Cd$_{2}$SeTe (P3m1) / PET-OMat-S (machine-learned potential) (remark: without LO-TO splitting) / top optical phonon: 162 cm-1
Zn$_{4}$S$_{3}$Te (P3m1) / PBEsol+D3 (remark: without LO-TO splitting) / top optical phonon: 366 cm-1
Cs2SnBr6 (Fm-3m) / DFT (PBE) (remark: without LO-TO splitting) / top optical phonon: 196 cm-1; vs lab value: highest zone-centre phonon = 222 cm⁻¹ (298 K, nu3 (t1u) mode)
ZnGeN$_{2}$ (R3m) / DFT (r2SCAN) (remark: without LO-TO splitting) / top optical phonon: 793 cm-1; vs lab value: ZnGeN2 (Pna21): highest zone-centre phonon = 785.9 cm⁻¹ (single crystal, polarized micro-Raman)
Si$_{2}$CGe (I-42d), biaxial ε$_{∥}$ = -1%, (001) plane / DFT (r2SCAN) (remark: without LO-TO splitting) / top optical phonon: 709 cm-1
PbSi2N4 (Cc) / MACE-MPA-0 (machine-learned potential) (remark: without LO-TO splitting) / top optical phonon: 849 cm-1
cubic Cs$_{3}$Sb, (110) plane strained biaxially by +2.4%, remaining dimensions unchanged / PET-OMAD-S (machine-learned potential) (remark: without LO-TO splitting) / top optical phonon: 71 cm-1
ZnSiSb2 (R3m) / DFT (PBE) (remark: without LO-TO splitting) / top optical phonon: 342 cm-1
CuNaSe (P4/nmm), [110] axis strained uniaxially by -1.2% / PET-MAD-S 1.6 (machine-learned potential) (remark: without LO-TO splitting) / top optical phonon: 195 cm-1
WC-type MoP / PET-OMat-S (machine-learned potential) (remark: without LO-TO splitting) / top optical phonon: 402 cm-1; vs lab value: highest zone-centre phonon = 409 cm⁻¹ (single crystal, Raman at room temperature)
ScGaAlInO6 (R3) / DFT (LDA) (remark: without LO-TO splitting) / top optical phonon: 684 cm-1
Cs$_{2}$ClBr (P4/mmm), biaxial ε$_{∥}$ = +1.2%, (001) plane / PBE+D3(BJ) (remark: without LO-TO splitting) / top optical phonon: 118 cm-1